Computed values

Compound & Space group & Case & Functional & Remark & Result & experiment \\
\hline
gamma′-Ni$_{3}$Al & - & - & revPBE & - & computed band gap 0.00 eV & band gap 0 eV (Cu3Au type, a metal, no gap) \\
monoclinic ZnSnGe$_{2}$O$_{7}$ & C2 & - & PBEsol & - & mean atomic volume 12.3 Å³/atom & - \\
monoclinic InTe & C2/m & - & AM05 & doubtful: the gap is so narrow that the bands may be crossed or inverted & computed direct gap E$_{g}$,dir 0.178 eV & InTe (tetragonal TlSe-type, I4/mcm): band gap 0.4 eV (77 K, scanning tunnelling spectroscopy) \\
GeHf5N8 & Pm & - & rev-vdW-DF2 & doubtful: it includes the strain energy of another functional's geometry & formation energy per atom -1.53 eV per atom & - \\
trigonal Y$_{2}$InN$_{3}$ & P$\bar{3}$m1 & - & PW91 & - & bulk modulus K 154 GPa & - \\
tetragonal La$_{6}$AlSb & P4/mmm & - & PBE & - & formation energy per atom -0.40 eV per atom & - \\
cubic GaN & - & under biaxial strain of +0.8% in the (001) plane & PBE & - & computed band gap 1.68 eV & unstrained GaN (zincblende, F-43m): band gap 3.3 eV (low temperature) \\
HfNbTi2Si4 & Pmmm & -0.8% biaxial strain in the (100) plane & PBEsol & - & longest center-to-vertex distance in the Hf coordination polyhedron 2.889 angstrom; out-of-plane strain ε$_{⊥}$ for the (100) orientation 0.792 % & - \\